tin arsenide (100) in I4mm, #107, 7.9 Å thick layer / WC / workfunction: 4.48 eV
Hf2ZrS2Se4, neutral Hf-site vacancy in a sheet, 27-atom host supercell / HISS (remark: doubtful: the cell, or its vacuum, may be too small for this result) / computed largest energy gap near the Fermi level: 1.572 eV
Nb4AgSnC2 in P-6m2, #187, neutral Ag on the Sn site, 32-atom host supercell / HSE12s / average DOS within approximately ±0.4 eV of the Fermi level: 0.419 states/eV per atom
strontium orthostannate in Cmce, #64, Br incorporated on the O sublattice (4-fold site), 1 out of 16 / r²SCAN / computed largest energy gap near the Fermi level: 2.359 eV / computed E_gap (HOMO-LUMO): 0.000 eV; vs observed: undoped Sr2SnO4 (Cmce): optical gap = 4.6 eV (roughly, at an unstated temperature, by optical absorption)
CuAlTe2 in I-42d / r²SCAN / mean atomic volume: 27.4 Å^3/atom
Cs2PdI2Cl4 in I4/mmm, #139, neutral Cs-site vacancy, 36-atom host supercell / GGA-PBEsol / computed largest energy gap near the Fermi level: 0.651 eV / computed E_gap (HOMO-LUMO): 0.000 eV
Cs2NiCl5 (100) in I4mm, #107, 18.0 Å thick layer / PET-OMat-S (machine-learned potential) / surface energy per unit area: 0.10 J m-2
CoNi2Al3 in P4/mmm, neutral Ni vacancy (site 1 of 3), 48-atom cell / GGA-PBEsol / average DOS within approximately ±0.4 eV of the Fermi level: 0.498 states/eV per atom / spin polarization P close to the Fermi level: 3.59 % / largest local magnetic moment (spin contribution): 0.267 Bohr magnetons
Mg2Sc6O in Fm-3m, #225, Mn incorporated on the Mg sublattice, 1 out of 8 / GGA-PBEsol / cell length a: 8.964 Å / mean distance between the dopant and its 12 nearest neighbours: 3.076 Å / ΔV_atom/V_atom: -1.346 %
CaMg2Tl4Al2 in C2/m, #12 / WC / mean atomic volume: 24.0 Å^3/atom
Na2TaVSe4 in P-6m2, #187, Te incorporated on the Se sublattice (3-fold site), 1 out of 16 / GGA-PBEsol / net spin magnetic moment per cell: 0.000 Bohr magnetons / largest local magnetic moment (spin contribution): 0.381 Bohr magnetons
CaPtP (11-20) in P-6m2, #187, 16.1 Å thick layer / HSE (remark: doubtful: it includes the strain energy of another functional's geometry) / surface energy per unit area: 1.18 J m-2
Y3Rh (100) in Pnma, #62, 7.1 Å thick layer / GGA-PBEsol / surface energy per unit area: 1.29 J m-2
Ca3Pt4Ga4 in I-42m, #121, neutral Ca-site vacancy (site 2 of 2), 33-atom host supercell / DFT-LDA / average DOS within approximately ±0.4 eV of the Fermi level: 0.404 states/eV per atom
Ru7Rh in P-6m2, #187 / r²SCAN / average DOS within approximately ±0.4 eV of the Fermi level: 0.850 states/eV per atom
NiSnSb (0001) in R-3m, #166, 14.1 Å thick layer / r²SCAN / workfunction: 4.59 eV
PdNiF6 in R-3, #148 / r²SCAN+rVV10 / largest local magnetic moment (spin contribution): 1.702 Bohr magnetons
TiRh2 (100) in Pnma, #62, 10.5 Å thick layer / HSE / average DOS within approximately ±0.2 eV of the Fermi level: 0.448 states/eV per atom
Zr3RuRh2 in P-3m1, Sc substituting for Zr (next to 5 Rh and 3 Ru), 1 in 18 / r²SCAN+D3(BJ)+SOC / average DOS within approximately ±0.4 eV of the Fermi level: 0.799 states/eV per atom
YMo2Si2C in P4/mmm, #123, Ga incorporated on the Si sublattice, 1 out of 16 / PBEsol+DMFT / largest persistent d-electron local moment in the paramagnet: 0.141 Bohr magnetons / largest instantaneous d-electron local moment: 1.719 Bohr magnetons
BaSrIrGa in R3m, #160 / GGA-PBEsol / θ_D from elastic constants: 111.5 K
CaFeO2Cl in C2/m, #12, neutral Fe-site vacancy, 30-atom host supercell / r²SCAN (remark: not the ground state) / computed E_gap (HOMO-LUMO): 0.000 eV
Al3PAs2 in C2, #5 / MACE-MPA-0 (machine-learned potential) / mean atomic volume: 22.4 Å^3/atom
alpha-magnesium sesquicarbide (100), 15.8 Å thick layer / HSE / surface energy per unit area: 1.44 J m-2
TaPd2Cu in P4/mmm, (110) surface, 6.0 Å film / rMS-RPBEl (remark: doubtful: it includes the strain energy of another functional's geometry) / surface energy per unit area: 1.94 J m-2
In7P2As2Sb3 in R3m, #160 / HSE / formation energy: -0.25 eV per atom
Ti6C3S2 in C2/m, #12 / BLYP / mean atomic volume: 14.0 Å^3/atom
W4B3 in C2/m / GGA-PBEsol / lowest zone-centre optic mode frequency (negative when imaginary): 131.6 1/cm
Hf3Zr3ZnBi2 in P31m, #157, neutral Bi on the Zr site, 27-atom host supercell / r²SCAN / average DOS within approximately ±0.4 eV of the Fermi level: 0.619 states/eV per atom
Hf6Ta2Si2GeC in C2 / HISS / computed E_gap: 0.00 eV
zinc metagermanate in Pnma, #62 / PBE0 / computed largest energy gap near the Fermi level: 4.733 eV / computed E_gap (HOMO-LUMO): 4.733 eV
K2TlCl3 in Immm, #71 / GGA-PBEsol / mean atomic volume: 30.6 Å^3/atom